DFT (r2SCAN) predicts that SmRhGe in Pnma, #62 (remark: 4f levels left out) has a theoretical band gap Eg of 0.00 eV.
DFT (r2SCAN) predicts that Cu5Sb2 in Ibam, #72 has a theoretical band gap Eg of 0.00 eV.
DFT (r2SCAN) predicts that MnPt4Zn5 in Pmma, #51 has a theoretical band gap Eg of 0.00 eV.
GW (G₀W₀@r2SCAN) predicts that Mg2TeSe in I-42d, #122 has a theoretical band gap Eg of 4.10 eV.
hybrid DFT (HSE06) gives Sr3LaNi2O8 in Amm2, #38 a theoretical band gap Eg of 0.00 eV.
hybrid DFT (HSE06) gives SmDyEr2N4 in P2/m, #10 (remark: 4f levels left out) a theoretical band gap Eg of 0.80 eV.
r2SCAN+rVV10 predicts that CsCeTeSe in P-3m1, #164 has a theoretical band gap Eg of 0.84 eV.
DFT (r2SCAN) predicts that ZrNi5Zn7 in Imm2 has a theoretical band gap Eg of 0.00 eV.
hybrid DFT (HSE06) predicts that EuIr4In2Ge4 in I-42m, #121 has a theoretical band gap Eg of 0.34 eV. When it is measured, the band gap is 0.26 eV (optical).
hybrid DFT (HSE06) gives Ti3N2 in R-3c a theoretical band gap Eg of 0.00 eV.
hybrid DFT (HSE06) predicts that PbPd(BO3)2 in R-3, #148 has a theoretical band gap Eg of 2.70 eV.
hybrid DFT (HSE06) predicts that K2TlRhCl6 in R-3 has a theoretical band gap Eg of 2.94 eV.